Computed values

According to PBE+U, LiMnAs2O7 (C2) has a cell volume per atom of 12.3 Å3/atom.
According to MACE-MPA-0 (machine-learned potential), LaYAl2O6 (I-42m) (at 3 GPa) has a cell volume per atom of 10.6 Å3/atom.
At the MACE-MPA-0 (machine-learned potential) level, Hf1 N8 Si5 (Pm) shows a cell volume per atom of 11.5 Å3/atom.
At the DFT (PBEsol) level, Ge2 Hf1 O8 Zr1 (I-4m2) (under biaxial strain of -4.5% in the (001) plane) shows a cell volume per atom of 11.0 Å3/atom.
According to AM05, GaAlAs2 (P-4m2) has a cell volume per atom of 23.2 Å3/atom.
At the DFT (PBE) level, GeBiGaS4 (I-4m2) (at 1.5 GPa) shows a cell volume per atom of 21.8 Å3/atom.
According to PET-OMat-S (machine-learned potential), Al2 Ga3 N2 Sb3 (Cm) has a cell volume per atom of 20.5 Å3/atom.
According to MACE-MPA-0 (machine-learned potential), Cu1 Pr2 S4 (I4/mmm) (external pressure of 2 GPa) has a cell volume per atom of 21.1 Å3/atom.
At the PET-OMat-S (machine-learned potential) level, CdFe2O4 (cadmium ferrite) (I41/amd) (remark: doubtful) shows a cell volume per atom of 12.3 Å3/atom.
According to LAK, C2 Mo1 V1 (P-3m1) has a cell volume per atom of 10.2 Å3/atom.
According to WC, Lu1 N3 Sc2 (Immm) (under uniaxial strain of +0.8% in the [001] direction) has a cell volume per atom of 11.9 Å3/atom.
According to DFT (PBE), Co6 Ge3 La2 (P-62m) has a cell volume per atom of 16.7 Å3/atom.
Measurements on Se (P3121) at ambient pressure find a volume of 26.10 Å³/atom (diffraction). According to PBE+D3(BJ), Se (selenium) (P3121) (external pressure of 1.5 GPa) has a cell volume per atom of 23.2 Å3/atom.
At the DFT (PBE) level, Fe1 Ni9 Pt2 (P4/mmm) (under uniaxial strain of -1% in the [001] direction) shows a cell volume per atom of 11.8 Å3/atom.
According to DFT-LDA, ScInAlN3 (I4mm) has a cell volume per atom of 10.6 Å3/atom.
At the PET-OMAD-S (machine-learned potential) level, Mo1 Na1 O1 S1 (R3m) shows a cell volume per atom of 13.3 Å3/atom.